Simulation summary

1. rhombohedral CaI$_{6}$KNaSr (space group #146): CAM-B3LYP calculated band gap 7.63 eV
2. tetragonal Bi$_{4}$CsK$_{2}$RbSr$_{4}$ (space group #107): DD-PBE0 calculated band gap 1.18 eV
3. V2GaC (space group P63/mmc), +2% biaxial strain in the (0001) plane, other dimensions held: HSE12 calculated band gap 0.00 eV
4. tetragonal PdSn$_{3}$Bi$_{3}$ intermetallic (space group #107): SCAN calculated band gap 0.00 eV
5. GaAl3SbAs3 (space group P3m1), -1.2% biaxial strain in the (0001) plane: SCAN0 calculated band gap 1.58 eV
6. orthorhombic RuAgCo intermetallic (space group #25): LDA (VWN) calculated band gap 0.00 eV
7. tetragonal SiS2 (space group I-42d), +3.6% shear strain between [110] and [001]: DD-r²SCANH calculated band gap 4.96 eV
8. cubic Ta$_{5}$Ti$_{3}$ intermetallic (space group #229), cell parameters taken from Ta$_{5}$W$_{3}$: PBEsol+DMFT calculated band gap 0.00 eV
9. orthorhombic VMnCoPt intermetallic (space group #47): DFT (r2SCAN) (remark: doubtful) calculated band gap 0.00 eV
10. ilmenite-type CaO$_{3}$Sn, -4.5% (0001) biaxial strain, out-of-plane dimension fixed: TPSSh calculated band gap 5.00 eV; vs expt.: unstrained CaO3Sn (R-3): band gap = 4.4 eV (powder, optical absorption)
11. monoclinic N$_{3}$PSi$_{2}$ (space group #4), cell parameters taken from Ge$_{2}$PN$_{3}$: GW (G0W0 from HSE06) calculated band gap 2.94 eV
12. hexagonal Ga$_{2}$O$_{6}$SiZn (space group #187), cell parameters taken from ZnGa$_{2}$GeO$_{6}$: r²SCAN+rVV10 calculated band gap 0.00 eV
13. Y2TiAu6 (space group P6/mmm): hybrid DFT (HSE06) calculated band gap 0.00 eV
14. trigonal La$_{6}$Co$_{2}$Ni intermetallic (space group #162): HISS calculated band gap 0.00 eV
15. tetragonal Co$_{3}$Ni intermetallic (space group #123): hybrid DFT (HSE06) calculated band gap 0.00 eV
16. monoclinic GaMgN$_{3}$Si (space group #9), +2% (001) biaxial strain, out-of-plane dimension fixed: PBE0 calculated band gap 5.30 eV
17. tetragonal Ti$_{4}$RuAu intermetallic (space group #123), +3.6% axial strain along [001] at fixed cross-section: DFT (r2SCAN) calculated band gap 0.00 eV
18. rhombohedral CSi$_{8}$Sn (space group #160), -0.8% uniaxial strain parallel to [11-20]: GFN1-xTB (tight binding) calculated band gap 0.00 eV
19. triclinic Ga$_{2}$MgSSe$_{3}$ (space group #1), +1% uniaxial strain parallel to [001]: hybrid DFT (HSE06) calculated band gap 3.06 eV
20. tetragonal lead cadmium fluoride PbCdF$_{4}$ (space group #123), at 10 GPa: M06-HF calculated band gap 11.79 eV
21. Nb2Sn3Ge (space group Fdd2), +2.4% uniaxial strain along [001], other dimensions held: hybrid DFT (HSE06) calculated band gap 0.00 eV
22. Ge2Si11C (space group Imm2): hybrid DFT (HSE06) calculated band gap 0.42 eV
23. monoclinic lithium ruthenium oxide Li$_{2}$RuO$_{3}$ (space group #15), C2 configuration, 56% heteroatomic pairs: DFT-LDA calculated band gap 0.00 eV; vs expt.: Li2RuO3 (monoclinic dimerized honeycomb (valence bond crystal), P21/m): band gap = 0.11 eV (single crystal, 300 K, infrared reflectance with Tauc-Lorentz fit)
24. Ta2WVS8 (space group Imm2), at 1 GPa: DFT-LDA calculated band gap 0.00 eV
25. Sr3Ga2SnGe (space group Imm2): DFT (PBEsol) calculated band gap 0.00 eV
26. triclinic gold lanthanum sulfide Au$_{5}$LaS$_{4}$ (space group #2): DFT (PBEsol) calculated band gap 0.65 eV
27. monoclinic Cu$_{4}$In$_{3}$Bi intermetallic (space group #15): DFT (r2SCAN) calculated band gap 0.00 eV
28. triclinic C$_{18}$H$_{8}$B$_{2}$N$_{4}$O$_{4}$ (space group #2): HSE06+D3(BJ) calculated band gap 1.14 eV
29. rhombohedral As$_{4}$Te$_{3}$ (space group #166), cell parameters taken from As$_{4}$Se$_{3}$: HSE12 calculated band gap 0.00 eV
30. indium phosphide InP, applied [001]–[110] shear of +6.75%: r²SCANh calculated band gap 1.28 eV; vs expt.: unstrained InP (zincblende, F-43m): band gap = 1.34 eV (300 K, direct)
31. Y6Ga3O2 (space group I4/mmm): AM05 calculated band gap 0.00 eV
32. monoclinic SSb$_{2}$Te$_{2}$ (space group #10), -1% uniaxial strain parallel to [010]: HSE06+D3 calculated band gap 0.52 eV